* RbLiSiF6 (F-43m, #216): r²SCAN, of the electrons alone, at long wavelengths refractive index 1.380, refractive index anisotropy (Δn) 0.000
* TlF (Pmmn, #59): r2SCAN volume per atom 21.3 Å³/atom [expt.: TlF (Pma2): volume 21.63 Å³/atom (diffraction)]
* SbB2H6Br3 (Cm): PBE0 E_g (PBE0) 3.69 eV
* Na3AgS2 (Ibam): DD-RSH-CAM with spin-orbit coupling calculated VBM–CBM gap 4.34 eV
* ScTaO3F2 (Pba2): r2SCAN net magnetization 0.00 μB per atom
* LuIr2BeB (I4mm, #107), element: Ir: r²SCAN, harmonic 1D u_rms(Ir) at 298 K (r2SCAN) 0.056 Å
* TlPSe2S (P42/mnm, #136): HSE06 calculated minimum direct energy gap 1.89 eV
* RhTe2 (C2/m, #12): r2SCAN crystal density 8.22 g/cc, formation energy with respect to competing phases -44 meV per atom, cohesive energy 3.80 eV per atom, density of states at the Fermi level 0.20 per eV per atom [expt.: RhTe2 (pyrite, Pa-3): density 8.84 g/cm³ (polycrystal)]
* BiCuSe2 (R-3m, #166): HSE06 volume per atom 22.6 Å³/atom
* BaGa6 (P4/mmm, #123): r2SCAN volume per atom 22.2 Å³/atom
* Si2N2ICl (Pc, #7): r²SCAN+rVV10 ΔH_f -1.16 eV per atom
* AgVTeO5 (P21/c): r²SCAN, of the electrons alone, at long wavelengths refractive index 2.202, refractive index anisotropy (Δn) 0.134
* ScRh3H2 (R3m, #160): r2SCAN crystal density 8.98 g/cc, cohesive energy 4.66 eV per atom, density of states at the Fermi level 0.505 per eV per atom
* Na2PdCl6 (P-31m, #162): HSE06 calculated minimum direct energy gap 2.38 eV
* LiInGeTe4 (I-4): HSE06 calculated VBM–CBM gap 1.66 eV
* PbHfO3 (R3c, #161): r²SCAN, averaged at 300 K mean hole effective mass m_h* 1.04 m₀
* AgCu2PSe3S (Pmn21), temperature: 300: Boltzmann equation in PET-MAD, on a structure that the potential relaxed and DFT didn't proportion of lattice thermal conductivity due to interband phonon tunnelling at 300 K (Boltzmann transport, machine-learned interatomic potential) 27 %, 4-phonon scattering normalised by total scattering for heat-transporting modes at 300 K (phonon Boltzmann equation, MLFF) 19 %, Λ at κ_cum/κ_L = 0.5 (MLP-based phonon BTE, 300 K) 11.1 nm
* BaSrBi2 (Pmma): r2SCAN net magnetization 0.00 μB per atom
* L-SbOF (Pnma, #62): HSE06 calculated VBM–CBM gap 4.12 eV
* CsInO2 (R-3m, #166), carriers: electrons: PBEsol, with the gap widened to HSE06's electronic dielectric constant with a scissor shift to the HSE06 band gap 4.1, total (electronic + ionic) dielectric constant with the gap shifted to that of HSE06 15.2
* Hf4C2NCl2 (P-3m1, #164): r²SCAN+rVV10 smallest principal value of ħω_p 0.88 eV, flat-surface solar absorptance 43 %, plasmonic figure of merit −ε′/ε″ at 633 nm 0.00, reflectivity R(λ = 633 nm) 55 %, polarization contrast in reflectance at 633 nm 37 points
* Ag3BO3-II (R-3c): r2SCAN crystal density 6.31 g/cc, formation energy with respect to competing phases 6 meV per atom, cohesive energy 4.35 eV per atom
* CaPdCd (P-62m, #189): phonons alone in r²SCAN, at 300 K r2SCAN electron mean free path at 300 K 16.5 nm
* RbAuBr3 (C2/m, #12): r²SCAN+rVV10 crystal density 5.35 g/cc, formation energy with respect to competing phases -6 meV per atom, cohesive energy 2.78 eV per atom
* B2 PdAl (Pm-3m, #221): r2SCAN (remark: metallic, and in good metals electrons carry most of the heat) carrier thermal conductivity LσT at 300 K calculated with PBEsol 92.00 W/mK, mean sound velocity (Debye average) 3.06 km s⁻¹, highest acoustic velocity v_max over all propagation directions 6.16 km s⁻¹, minimum sound velocity over all directions 2.00 km s⁻¹, longitudinal acoustic impedance of the polycrystalline aggregate 44.3 MRayl, Cahill minimum thermal conductivity κ_min at 300 K 0.94 W/mK
* USi3 (Pm-3m, #221): linear response in PBEsol λ 0.16
* rock-salt CsBr (Fm-3m): r²SCAN+rVV10 ΔH_f -2.02 eV per atom [expt.: CsBr (Pm-3m): formation enthalpy -97.7 kcal/mol, or -2.12 eV/atom (298 K)]
* RbCaN (P4/nmm): r²SCAN+rVV10 net magnetization 0.00 μB per atom
* LaGaTeO6 (P312, #149): HSE06 net magnetization 0.00 μB per atom
* Rb2TiOCl4 (P4mm, #99): HSE06 calculated minimum direct energy gap 4.62 eV
* CsVF6 (R-3, #148): r2SCAN highest Γ-point phonon frequency without LO–TO splitting 666 cm^-1, phonon frequency ω of the strongest Raman-active mode with 120 < ω < 400 cm⁻¹ 326 cm^-1, Raman efficiency of the most intense line between 120 and 400 cm⁻¹ 51.7 10⁻⁹ per cm and steradian, total Raman scattering efficiency in the 120–400 cm⁻¹ range (excluding LO modes) 82.0 10⁻⁹ per cm and steradian, peak area of the strongest Raman mode in the 120–400 cm⁻¹ region normalized to the area of the entire spectrum 21 %
* Na2MgGeO4 (C2221, #20): r2SCAN calculated VBM–CBM gap 3.93 eV